Simulation summary

HSE06+D3 run on hexagonal GaTe (P63/mmc), +1.2% uniaxial strain along [1-100] finished: computed band gap = 0.92 eV; vs measured: GaTe (P63/mmc): smallest direct gap 1.45 eV (film, optical transmission)